Calculated properties

| Crystal | Symmetry | Case | Functional | Remark | Volume [Å³ per atom] | observed |
|---|---|---|---|---|---|---|
| ScYO3 | P63/mmc | - | PET-OMat-S+D3(BJ) (machine-learned potential) | - | 14.0 | - |
| ordered Ge0.25Si0.75O2 | No. 5 | pressure: 8 GPa | DFT (PBEsol) | - | 11.2 | - |
| Zr2N2O | No. 139 | - | DFT (PBEsol) | doubtful | 17.4 | - |
| ordered In0.5Ga0.5Se | No. 187 | - | SevenNet-l3i5+D3(BJ) (machine-learned potential) | - | 27.2 | - |
| pre-perovskite lead titanate | - | - | DFT (r2SCAN) | - | 14.7 | volume = 14.65 Å³/atom (293 K, diffraction) |
| hafnium oxide (HfO2) | No. 137 | -2% isotropic strain within the (001) plane | DFT (PBE) | - | 10.9 | unstrained HfO2 (P21/c): volume = 11.53 Å³/atom (diffraction) |
| ordered Hf0.25Ti0.75O2 | No. 12 | +3% isotropic strain within the (100) plane | GFN1-xTB (tight binding) | - | 10.0 | - |
| RuNiCo2 | R3m | - | MACE-MPA-0 (machine-learned potential) | - | 11.9 | - |
| SnSi2 | No. 191 | - | DFT (PBE) | - | 20.4 | - |
| Fe3CoB4 | No. 6 | -2% [001] uniaxial strain | PET-OMat-S (machine-learned potential) | - | 7.8 | - |
| Sr2PbSnO6 | No. 123 | pressure: 2.5 GPa | MACE-MPA-0 (machine-learned potential) | - | 14.6 | - |
| NaCl-type cadmium sulfide | - | initial structure: rock salt | PBE+D4 | - | 20.0 | CdS (F-43m): volume = 24.81 Å³/atom (diffraction) |
| HfTiZr2O8 | P-1 | - | MACE-MPA-0 (machine-learned potential) | - | 12.5 | - |
| ordered W0.5Mo0.5 | No. 65 | - | DFT (PBE) | - | 16.0 | - |
| magnesium metastannate (MgSnO3) | No. 221 | - | DFT (PBE) | - | 12.9 | - |
| AlB5As6 | No. 6 | - | rev-vdW-DF2 | - | 15.4 | - |
| AlB7P8 | No. 25 | - | GFN1-xTB (tight binding) | - | 17.1 | - |
| V2FeSi | No. 225 | - | DFT (PBEsol) | not the ground state | 12.2 | - |
| Ti3Al5 | No. 123 | - | PET-OMAD-S (machine-learned potential) | - | 15.6 | - |
| V2SnPbH2 | No. 25 | - | DFT (PBE) | doubtful | 14.2 | - |
| Bi2Te3-type indium(III) telluride | No. 166 | +2.4% isotropic strain within the (0001) plane | PBE+D3(BJ) | - | 30.6 | unstrained In2Te3 (F-43m): volume = 35.18 Å³/atom (diffraction) |
| Ga3PAs2 | No. 44 | - | MACE-MPA-0 (machine-learned potential) | - | 22.6 | - |
| TiWO5 | No. 107 | pressure: 8 GPa | DFT (r2SCAN) | - | 16.5 | - |
| Cu2SiO4 | No. 141 | +2.4% isotropic strain within the (001) plane | SevenNet-l3i5 (machine-learned potential) | - | 10.9 | - |